Within DFT-PBEsol, YLaSi2O7 (space group C2) is found to have a θD^el of 451.2 K.
Within WC, PtPdNiSi (space group Pmc21) is found to have a density of electronic states g(E) within roughly 0.2 eV on either side of the Fermi level of 0.554 states/eV per atom.
Within DFT-r2SCAN, Ag3NbS4 (space group P-43m) is found to have a calculated band gap of 1.85 eV.
AlPS4 (space group P222) was studied in DFT (LDA), where its formation energy from the elements equals -0.64 eV atom⁻¹.
trigonal calcium magnesium antimonide (CaMg₂Sb₂) (space group P3̄m1) was studied in PET-OMat-S (machine-learned potential), where its C44 equals 25.55 GPa, its νH equals 0.246, its speed of sound (longitudinal, polycrystalline) equals 4.372 km s⁻¹, its transverse wave speed cT in a polycrystalline solid equals 2.538 km s⁻¹ and its θD^el equals 273.3 K. Measurements on CaMg2Sb2 (P-3m1) find a longitudinal speed of sound of 4.33 km/s (polycrystal) and a transverse speed of sound of 2.716 km/s (polycrystal).
Within DFT-PBE, an ultrathin sheet of CrPS₄ is found to have a maximum local spin moment of 2.666 μ_B.
Within revPBE, trigonal ZnHgSTe (space group P3m1) (+0.75% biaxial strain in the (0001) plane) is found to have a strain-induced change in total energy of 0.936 meV/atom and an average in-plane stress (tensile positive) of 0.681 GPa.
Within DFT-PBE, akimotoite (MgSiO₃) (space group R3̄) (-1% biaxial strain in the (0001) plane) is found to have a volume of 9.0 Å^3/atom. When unstrained MgSiO3 (R-3) is measured, the volume is 8.75 Å³/atom (diffraction).
rhombohedral TiSi₃O₈ (space group R3̄m) (-2.25% biaxial strain in the (11-20) plane, other dimensions held) was studied in DFT (LDA), where its harmonic mean of the directional hole effective masses equals 1.957 m_0.
Within DFT-r2SCAN, monoclinic NiP2 (space group C2/c) (+1.6% biaxial strain in the (100) plane) (remark: doubtful: the k-points may have missed a band edge, or a crossing of bands) is found to have a calculated minimum direct energy gap of 0.546 eV. In the lab, unstrained NiP2 (monoclinic, C2/c) shows a band gap of 0.5 eV (polycrystal, thermal gap extrapolated to 0 K, resistivity vs temperature).
Within SevenNet-l3i5 (machine-learned potential), cubic calcium rhodium oxide (CaRh₂O₄) (space group Fd3̄m) (+4.5% uniaxial strain along [111], other dimensions held) is found to have a strain-induced change in total energy of 18.26 meV/atom and a uniaxial stress σ (positive in tension) of 9.793 GPa.
Within DFT-PBE, ω-Ti (+0.8% biaxial strain in the (11-20) plane) is found to have a density of electronic states g(E) within roughly 0.2 eV on either side of the Fermi level of 1.007 states/eV per atom, a strain-induced change in total energy of 1.593 meV/atom and an average in-plane stress (tensile positive) of 1.757 GPa.
Within SevenNet-0 (machine-learned potential), rutile TeO₂ is found to have a volume of 14.8 Å^3/atom. Experimentally, it has a volume of 14.50 Å³/atom (diffraction).
cubic hafnium nitride (Hf₃N₄) (space group I4̄3d) was studied in PW91, where its calculated band gap equals 1.88 eV. Experiment gives Hf3N4 (cubic (c-Hf3N4), I-43d) a band gap of 1.8 eV.
Within DFT-PBE, cubic scandium iodide (ScI₂) (space group Fm3̄m) is found to have a density of electronic states g(E) within roughly 0.2 eV on either side of the Fermi level of 1.964 states/eV per atom and an average Fermi velocity of 1.340 10⁵ m/s.
monoclinic PtPdGeSi (space group Pm) was studied in DFT-PBE, where its volume equals 16.0 Å^3/atom.